compound & symmetry & expt. & theory & remark & ratio of bulk to shear moduli (K/G) & P-wave velocity V$_{P}$ [km/s] & v$_{t}$ [km/s] & Debye-averaged speed of sound [km/s] & characteristic Debye temperature Θ [K] & minimum lattice contribution to the thermal conductivity [W/(m·K)] \\
\hline
Sr2AuN & R-3m & - & r2SCAN & - & 1.84 & 3.54 & 1.99 & 2.21 & 228 & 0.50 \\
stannous sulfide & P$\bar{1}$, No. 2 & SnS (Pnma): longitudinal speed of sound 3715 m/s (ultrasonic pulse echo), transverse speed of sound 1701 m/s (ultrasonic pulse echo), Debye temperature 198 K (from elastic constants, ultrasonic pulse echo) & r2SCAN+rVV10 & - & 1.12 & 3.01 & 1.92 & 2.11 & 216 & 0.45 \\
C$_{7}$H$_{7}$ClN$_{2}$ & Cc, No. 9 & - & r2SCAN+rVV10 & - & 2.17 & 4.28 & 2.29 & 2.55 & 353 & 1.1 \\
SrAu2GaAl & P4/nmm & - & r2SCAN & metallic, and in good metals electrons carry most of the heat & 3.26 & 3.50 & 1.63 & 1.84 & 198 & 0.49 \\
stannite Cu2ZnGeS4 & I-42m & Debye temperature 340 K (polycrystal, from elastic constants, from ultrasonic pulse-echo speeds of sound) & r2SCAN & - & 2.25 & 5.49 & 2.90 & 3.24 & 365 & 0.90 \\
Y2MgZr3N6 & C2/m & - & r2SCAN & metallic, and in good metals electrons carry most of the heat & 1.39 & 8.17 & 4.95 & 5.47 & 699 & 1.9 \\
La$_{4}$IrSe$_{2}$S & P2/m, No. 10 & - & r2SCAN+rVV10 & metallic, and in good metals electrons carry most of the heat & 2.10 & 4.06 & 2.19 & 2.44 & 241 & 0.52 \\
lutetium(III) hydride & P$\bar{3}$c1, No. 165 & - & r2SCAN & metallic, and in good metals electrons carry most of the heat & 1.37 & 4.53 & 2.75 & 3.04 & 442 & 1.3 \\
Mn3P & Cmcm & - & r2SCAN & metallic, and in good metals electrons carry most of the heat & 1.17 & 5.90 & 3.73 & 4.11 & 521 & 1.4 \\
Y$_{2}$Sc$_{3}$S$_{6}$ & C2/m, No. 12 & - & r2SCAN & metallic, and in good metals electrons carry most of the heat & 1.53 & 6.49 & 3.84 & 4.25 & 461 & 1.0 \\
TaW$_{4}$ & I4/m, No. 87 & Ta0.20W0.80 (alloy, A2 (bcc), Im-3m): Debye temperature 354 K (calorimetric, low-temperature limit) & r2SCAN & metallic, and in good metals electrons carry most of the heat & 2.17 & 5.05 & 2.70 & 3.02 & 355 & 0.91 \\
TiNbVSn & F$\bar{4}$3m, No. 216 & - & r2SCAN & metallic, and in good metals electrons carry most of the heat & 2.25 & 5.37 & 2.84 & 3.17 & 365 & 0.92 \\